{"compound": "BN", "space_group": "No. 187", "method": "rev-vdW-DF2", "calculated smallest direct gap [eV]": 4.404, "measured": "BN (hexagonal layered, P63/mmc): smallest direct gap 6.36 eV (film, 300 K, photocurrent excitation spectroscopy)"}
{"compound": "spinel Ge3N4", "system": "C_{N} center, 1-in-16 replacement", "method": "HSE06", "calculated widest gap near the Fermi level [eV]": 1.624, "calculated gap between filled and empty levels [eV]": 0.000, "net spin moment of the cell [μB]": 1, "largest spin moment on one atom [μB]": 0.304}
{"compound": "zinc-blende Si0.5Ge0.5", "space_group": "No. 216", "system": "(110) face, H-terminated 5.9 Å slab", "method": "AM05", "electron affinity [eV]": 2.99}
{"compound": "ordered Sn0.5Si0.5O2", "space_group": "No. 141", "method": "PBE+D3(BJ)", "remark": "doubtful: it includes the strain energy of another functional's geometry", "formation energy [eV per atom]": -2.18}
{"compound": "InAlPAs", "space_group": "R3m", "system": "(11-20) surface, 4.1 Å film", "method": "RPBE+D3", "ionization energy [eV]": 5.49}
{"compound": "GeSi2N4", "space_group": "No. 11", "system": "neutral Cu_{i} center, relative to the pure elements, supercell of 28 atoms", "method": "PBE", "remark": "doubtful: it includes the strain energy of another functional's geometry", "formation energy [eV]": 3.99}
{"compound": "LuFeNiB2C", "space_group": "No. 119", "method": "LDA", "magnetic moment [μB per atom]": 0.07}
{"compound": "RhCuAl2", "space_group": "No. 123", "system": "(110) face, film 6.3 angstroms in thickness", "method": "PET-OMat-S (machine-learned potential)", "surface energy [J/m²]": 1.32}
{"compound": "trigonal LiNbO3", "system": "(11-20) face, film 7.7 angstroms in thickness", "method": "PBE", "electron affinity [eV]": 4.44, "measured": "LiNbO3 (R3c): electron affinity 1.5 eV"}
{"compound": "FeTa2O6", "space_group": "P42/mnm", "system": "(100) surface, 4.8 Å film", "method": "HSE06", "calculated band gap [eV]": 2.13}
{"compound": "NiAs-type CrTe", "space_group": "No. 194", "system": "(11-20) face, film 4.1 angstroms in thickness", "method": "PBEsol", "remark": "doubtful: it includes the strain energy of another functional's geometry", "surface energy [J/m²]": 0.48}
{"compound": "ordered Ta0.75Nb0.25NO", "space_group": "No. 8", "method": "MACE-MPA-0 (machine-learned potential)", "volume [Å³ per atom]": 13.9}
{"compound": "TaSe2", "space_group": "No. 194", "system": "free-standing 2D crystal, thickness of 2 layers", "method": "PBE+D3(BJ)", "cleavage energy [J/m²]": 0.57}
{"compound": "PtAgCu2", "space_group": "Pmm2", "system": "(110) surface, 6.6 Å film", "method": "PBEsol", "remark": "doubtful", "work function [eV]": 4.99}
{"compound": "YAgMg", "space_group": "No. 189", "method": "r2SCAN", "density of states within about 0.4 eV of the Fermi level [states/eV per atom]": 0.818}
{"compound": "silver subfluoride (Ag2F)", "method": "r2SCAN+D3(BJ)", "density of states within about 0.2 eV of the Fermi level [states/eV per atom]": 0.113}
{"compound": "ordered In0.5Ga0.5As", "space_group": "No. 8", "system": "(010) face, film 10.5 angstroms in thickness", "method": "LDA", "ionization energy [eV]": 4.97}
{"compound": "α-quartz GeO2", "space_group": "No. 154", "system": "(0001) face, film 9.5 angstroms in thickness", "method": "PBE", "electron affinity [eV]": 4.91}
{"compound": "LaSb2", "space_group": "No. 64", "system": "(110) face, film 8.9 angstroms in thickness", "method": "PBEsol", "work function [eV]": 3.61}
{"compound": "Cu4Zn", "space_group": "I4/m", "system": "(110) surface, 12.3 Å film", "method": "PBEsol", "calculated band gap [eV]": 0.00}
{"compound": "Ta3CN2", "space_group": "No. 40", "system": "(010) face, film 4.5 angstroms in thickness", "method": "PBE", "mean distance to the nearest neighbour [Å]": 2.010, "distance between the film's outermost nuclei [Å]": 3.538, "shortest distance between two atoms [Å]": 1.995}
{"compound": "cubic AlSb", "system": "(110) face, film 17.4 angstroms in thickness", "method": "LDA", "electron affinity [eV]": 4.42, "measured": "electron affinity 3.65 eV (single crystal, (110) face, photoelectric threshold minus gap)"}
{"compound": "SnPt2Se6", "space_group": "C2/m", "system": "sheet, 2 layers", "method": "PBE+D3(BJ)", "ionization energy [eV]": 5.12}
{"compound": "ZrGeSb", "space_group": "No. 129", "system": "(101) face, film 13.8 angstroms in thickness", "method": "PBEsol", "mean distance to the nearest neighbour [Å]": 2.793, "distance between the film's outermost nuclei [Å]": 12.77, "shortest distance between two atoms [Å]": 2.602}